Computed values

ordered ZnS0.2Se0.8 in I-4, I substituting for Se, 1 in 16 by optB88-vdW → computed largest energy gap near the Fermi level 1.270 eV, computed HOMO-LUMO energy gap ΔEHL 0.000 eV [measured: ZnS0.2Se0.8 (P63mc): band gap = 2.84 eV (nanostructure, UV-vis absorption edge)]
AlB2N3 in P63mc, In substituting for Al, 25% In by HSE06 (remark: doubtful) → computed largest energy gap near the Fermi level 0.849 eV